Computed values

| formula | space group | system | functional | remark | result | expt. |
|---|---|---|---|---|---|---|
| In3Al2BSb6 | P3m1 | - | MACE-MPA-0 (machine-learned potential) | - | bulk elastic modulus 48 GPa | - |
| TiMnIr | Imma | - | PET-OMat-S (machine-learned potential) | - | ΔEf -0.5 eV per atom | - |
| InB3N3P | Imm2 | - | r2SCAN+D3(BJ) | - | ΔEf -0.3 eV per atom | - |
| YCrFeCoC | Pmmm | - | PBEsol | - | volume per atom 12 Å³ per atom | - |
| Ni4AgPdSn8 | C2/m | -3% biaxial strain in the (001) plane | r2SCAN | doubtful | energy relative to the unstrained structure 20.00 meV atom⁻¹ | - |
| Au2CdGeS4 | Pmn2_1 | biaxial ε∥ = +0.8%, (100) plane | r2SCAN | - | volume per atom 24 Å³ per atom | - |
| Sr2Cu2HgO2Se2 | I4/mmm | - | GAM | - | volume per atom 21 Å³ per atom | - |
| In3AlGa2P3Sb3 | P31m | P31m order with 33% unlike pairs | N12 | - | energy per atom referenced to the P31m-ordered phase with 67% unlike pairs -0.215 meV atom⁻¹ | - |
| MoIrNi | P2_1/m | - | r2SCAN+rVV10 | - | volume per atom 13 Å³ per atom | - |
| C6H9N3S2 | P2_1 | biaxial ε∥ = +3%, (001) plane | LDA | - | effective mass of electrons 2.13 mₑ | - |
| orthorhombic tridymite (SiO2) | C2221 | -1% uniaxial strain along [100] | PBEsol | - | volume per atom 15 Å³ per atom | unstrained SiO2 (C2221): volume 15.08 Å³/atom (diffraction) |
| uranous-uranic oxide (U3O8) | P-62m | input structure: Amm2 (No. 38) | r2SCAN | - | volume per atom 15 Å³ per atom | U3O8 (C222): volume 15.08 Å³/atom (diffraction) |
| TaCo4Al5 | P4/mmm | biaxial ε∥ = +0.5%, (001) plane | HSE06 | - | DOS within ~0.2 eV of EF 0.271 states/eV per atom; energy relative to the unstrained structure 0.684 meV atom⁻¹; half-trace of the in-plane stress tensor (compression negative) 1.788 GPa | - |
| WReS2Te2 | Cm | at 6 GPa | BEEF-vdW | - | volume per atom 20 Å³ per atom | - |
| ordered ZnGeP0.5As1.5 | P1 | +1% strain applied along the [100] axis | PBEsol | - | energy relative to the unstrained structure 0.606 meV atom⁻¹; stress along the uniaxial loading direction (positive for tension) 0.995 GPa | - |
| Ba2SrHf3O9 | P4/mmm | at a pressure of 6 GPa | PBEsol | - | calculated lowest direct bandgap 3.922 eV | - |